Computed values

We ran r²SCAN on Sr5Ag2O8 [I4/mmm, tetragonal] and found that its formation enthalpy is -2.12 eV/atom.
We ran r²SCAN on CsAg3Se2 [C2/m, monoclinic] and found that its formation enthalpy is -0.54 eV/atom.
We ran r²SCAN on LiNbO3-type LiTaO3 and found that its formation enthalpy is -2.95 eV/atom. Experiment gives LiTaO3 (R3c) a formation enthalpy of -1416 kJ/mol (rhombohedral, powder, 298 K, oxide melt solution calorimetry with thermochemical cycle).
When Sc2CuSi2 [C2/m, monoclinic] is calculated with r²SCAN, the formation enthalpy is -0.74 eV/atom.
When Ni7GaAs2 [I4/mmm, tetragonal] is calculated with PBEsol, the formation enthalpy is -0.28 eV/atom.
When Mg3N2 [I4/mmm, tetragonal] is calculated with r²SCAN, the formation enthalpy is -0.70 eV/atom. Experiment gives Mg3N2 (Ia-3) a formation enthalpy of -461.1 kJ/mol (298 K).
When defect chalcopyrite CdGa2Te4 is calculated with r²SCAN+rVV10, the formation enthalpy is -0.44 eV/atom.
When Ca3Zn [Cmcm, orthorhombic] is calculated with r²SCAN, the formation enthalpy is -0.13 eV/atom.
When HgGaSbTe [R3m, rhombohedral] is calculated with r²SCAN+rVV10, the formation enthalpy is -0.18 eV/atom.
When B20 OsSi is calculated with r²SCAN, the formation enthalpy is -0.37 eV/atom. Experimentally, OsSi (P213) has a formation enthalpy of -65.2 kJ/mol (298 K).
When Mg4Te3S [Pmm2, orthorhombic] is calculated with r²SCAN, the formation enthalpy is -1.18 eV/atom.
We ran r²SCAN on CaGa2SnN4 [I-42m, tetragonal] and found that its formation enthalpy is -0.47 eV/atom.
We ran r²SCAN on MnFe2Ga3 [Cmmm, orthorhombic] and found that its formation enthalpy is -0.15 eV/atom.
When cubic PbTiO3 [Pm-3m, cubic] is calculated with r²SCAN, the formation enthalpy is -2.51 eV/atom. In experiments on PbTiO3 (distorted CaTiO3 type, P4mm), the formation enthalpy is -286.5 kcal/mol (298 K).
We ran r²SCAN on BaBi2O6 [P-31m, trigonal] and found that its formation enthalpy is -1.50 eV/atom.
When orthorhombic perovskite LaCrO3 is calculated with r²SCAN+U, the formation enthalpy is -3.20 eV/atom. Measurements on it find a formation enthalpy of -1536 kJ/mol (298.15 K, from solid-state cell emf measured at 875-1175 K).
When Ba3PdIn2 [Pnma, orthorhombic] is calculated with r²SCAN, the formation enthalpy is -0.52 eV/atom.
When cubic antiperovskite Ca3PN is calculated with r²SCAN, the formation enthalpy is -1.22 eV/atom.
We ran r²SCAN on Y3GaN [Pm-3m] and found that its formation enthalpy is -1.12 eV/atom.
When BaGe2 [Pnma] is calculated with r²SCANh, the formation enthalpy is -0.64 eV/atom.
We ran r²SCAN on Fe4Co8Ga3Ge [R-3m, rhombohedral] and found that its formation enthalpy is -0.25 eV/atom.
We ran r²SCAN on Y4Rh7As6 [Im-3m, cubic] and found that its formation enthalpy is -1.10 eV/atom.
We ran r²SCAN on Hf5ZrC4 [C2/m] and found that its formation enthalpy is -0.85 eV/atom.
When Y4In2O9 [P2_1/c, monoclinic] is calculated with r²SCAN, the formation enthalpy is -3.07 eV/atom.
We ran r²SCAN on L10 TiGa and found that its formation enthalpy is -0.53 eV/atom.
When Mg2Ga2Ti2O9 [P-3c1] (no spin) is calculated with r²SCAN+U+rVV10, the formation enthalpy is -2.87 eV/atom.
When LiCdCl3 [C2/m, monoclinic] is calculated with r²SCAN, the formation enthalpy is -1.63 eV/atom.
We ran r²SCAN on CaTe [Pm-3m] and found that its formation enthalpy is -1.56 eV/atom. In the lab, CaTe (Fm-3m) shows a formation enthalpy of -272.1 kJ/mol, or -1.41 eV/atom.
We ran HSE06 on Zn2V3O8 [P6_3mc, hexagonal] and found that its formation enthalpy is -2.24 eV/atom.
When Nb2CrB2 [P4/mbm] is calculated with r²SCAN, the formation enthalpy is -0.66 eV/atom.
We ran r²SCAN on MnFe2Co3 [P-3m1, trigonal] and found that its formation enthalpy is -0.23 eV/atom.
We ran r²SCAN on Y3IrO [Cmcm] and found that its formation enthalpy is -1.68 eV/atom.